Computed values

Q: What does r²SCAN give for Ge2 O6 Ti1 (#136)?
A: The cell volume per atom is 9.7 Å^3/atom.

Task: estimate the HSE06 result for Sr2CeHfO6 (P21/c).
Answer: computed direct gap Eg^dir 4.32 eV and computed SOC-corrected band gap 4.23 eV

Task: estimate the r²SCAN+rVV10 result for Cu1 K2 Sb2 Zn1 (#187).
Answer: shear modulus 17 GPa and tensile modulus 44 GPa

Task: estimate the HSE06 result for Ag1 B2 La1 Na2 O6 (#14) (temperature: 300).
Answer: c-axis κl at T = 300 K obtained by solving the BTE at the HSE06 level 0.78 W/(m K)

In the lab, As3 La1 Zn3 (Pnma) shows a volume of 21.41 Å³/atom (296 K, diffraction).
Q: What does HSEsol give for As3 La1 Zn3 (#62)?
A: The cell volume per atom is 20.8 Å^3/atom.

In the lab, Lu2S3 (R-3c) shows a band gap of 3.2 eV.
Task: estimate the HSE06 result for Lu2S3 (R-3c).
Answer: computed direct gap Eg^dir 3.85 eV and computed SOC-corrected band gap 3.44 eV

Task: estimate the HSE06 result for Ag4 Hf3 S8 (#212).
Answer: computed band-gap energy 2.20 eV

Q: What does r²SCAN give for Na1 Np1 O6 Sb1 (#149)?
A: The shear modulus is 27 GPa and the tensile modulus is 70 GPa.

Q: What does r²SCAN+rVV10 give for KB12N12(N3) (P1)?
A: The ρ_calc is 2.08 g/cc and the atomization energy per atom is 6.52 eV atom⁻¹.

Q: What does r²SCAN give for the (10-14) surface of ternary skutterudite Ge3Ir2Se3 (R-3)?
A: The surface energy per unit area is 1.16 J m-2.

Q: What does r²SCAN give for the (0001) surface plane of As8 Ga2 Mn6 Na3 V1 (#164)?
A: The surface energy per unit area is 0.55 J m-2.

Q: What does r²SCAN give for Pt6 S11 Sb1 (#10)?
A: The shear modulus is 25 GPa and the tensile modulus is 62 GPa.